Calculated properties

ZnK₂Cs₂P₂ [R-3m] | HSE06 hybrid DFT | volume: 39.2 Å³ per atom
Li2CdZnSb2 [R3m] | DFT (PBEsol) | elastic constant C13: 24.15 GPa | elastic constant C33: 88.83 GPa | elastic constant C44: 22.38 GPa | Poisson's ratio (Hill average): 0.261 | longitudinal speed of sound in a polycrystal: 3.841 km/s | transverse speed of sound in a polycrystal: 2.183 km/s
monoclinic ordered Hf$_{0.5}$Zr$_{0.5}$MoSi [Cm] | vdW-DF-cx | volume: 16.3 Å³ per atom
B2 MnNi [Pm$\bar{3}$m], +1.5% uniaxial deformation along [111] | HISS | volume: 13.1 Å³ per atom [experiment: unstrained MnNi (Pm-3m): volume 13.23 Å³/atom (diffraction)]
orthorhombic CuSrO$_{2}$ [Cmcm] | r2SCAN+D3(BJ) | volume: 14.0 Å³ per atom
rhombohedral AlRu$_{2}$Fe [R$\bar{3}$m] | r2SCAN meta-GGA | density of states within about 0.4 eV of the Fermi level: 0.555 states/eV per atom | highest zone-centre vibration of the computed cell: 347.4 cm⁻¹ | largest spin moment on one atom: 3.135 μB
rhombohedral ScInSeTe$_{2}$ [R$\bar{3}$m], same cell size and shape as BiScSeTe$_{2}$ | r2SCAN+rVV10 (remark: without LO-TO splitting) | highest zone-center phonon frequency: 244 cm⁻¹
VTaCO [P-6m2] | DFT (PBEsol) | density of states within about 0.2 eV of the Fermi level: 0.685 states/eV per atom | mean Fermi velocity: 3.079 10⁵ m/s | Drude plasma energy (mean over directions): 4.409 eV | Drude plasma energy (in the basal plane): 4.241 eV | Drude plasma energy (along c): 4.728 eV | resistivity times mean free path, ρλ (mean over directions): 9.851 10⁻¹⁶ Ω m²
orthorhombic IrRu$_{5}$Nb$_{2}$ [Amm2] | HSEsol | computed band gap: 0.00 eV
rhombohedral Ru$_{3}$Ti$_{2}$Sb$_{2}$ [R3m] | DD-PBE0 | computed band gap: 0.57 eV
monoclinic LuSbI$_{6}$ [C2], under biaxial strain of +2% in the (001) plane | optB88-vdW | volume: 44.1 Å³ per atom
rhombohedral Au$_{8}$SF$_{6}$ [R$\bar{3}$] | AK13 | computed band gap: 0.29 eV